Calculated properties

Pt2Sn2TiSe10 (space group P3m1, no. 156), ε_[1-100] = -1.2%, uniaxial by r2SCAN+rVV10 → cell volume per atom 23 A^3/atom
AuAgS (space group C2/c, no. 15) by rev-vdW-DF2 → hole eff. mass (directional harmonic avg.) 0.301 m_0
delta-vanadium oxyphosphate, ε_[001] = -1%, uniaxial by DFT (PBEsol) → hole eff. mass (directional harmonic avg.) 3.688 m_0, elastic strain energy 0.673 meV per atom, tension-positive uniaxial stress -1.632 GPa
SrCl2 (strontium chloride) (space group R-3m, no. 166) by DFT-LDA (remark: doubtful: it relaxed to a cell whose proportions differ from the given one's by over 8%) → cell volume per atom 27 A^3/atom; vs experiment: SrCl2 (Fm-3m): volume = 28.30 Å³/atom (diffraction)
Rb2UO4 (space group Cmmm) by HSE06 hybrid DFT → theoretical Eg 4.0 eV
AuNi6Rh (space group P4/mmm, no. 123) by DFT (PBEsol) → magnetic moment 0.6 μ_B/atom
AlCoPtY3Mg3 (space group P-6, no. 174) by DFT (PBEsol) → theoretical Eg 0.0 eV
Al2BiLaO6 (space group P4/mmm, no. 123), with the lattice vectors of LaLuAl2O6 by HSE06+BSE → 589 nm refractive index with excitonic contributions included 2.453
C30H12O4 (space group P-1, no. 2) by DFT-LDA (remark: doubtful: it includes the strain energy of another functional's geometry) → E_f -0.2 eV/atom
NbRuBa2O6 (space group P4/mmm, no. 123), P4/mmm ordering, 33% unlike pairs by BEEF-vdW → electronic density of states near the Fermi level (within about 0.4 eV) 0.297 states/eV per atom, spin polarization near EF -27.65 %, highest spin moment of any atom 0.813 μB
Cu7Nb (space group Fm-3m, no. 225) by r2SCAN meta-GGA → volumetric mass density 8.835 g/cm3, average nearest-neighbor distance 2.614 angstrom, a-axis lattice constant 7.394 angstrom, average nearest-neighbor distance at the 12-coordinate Nb site 2.614 angstrom
Ni9Pt2Co (space group P-3m1, no. 164), -1% (0001) biaxial strain by PBEsol+DMFT → maximum long-time d-shell magnetic moment in the paramagnetic phase 1.605 μB, instantaneous d-shell moment (maximum over sites) 1.879 μB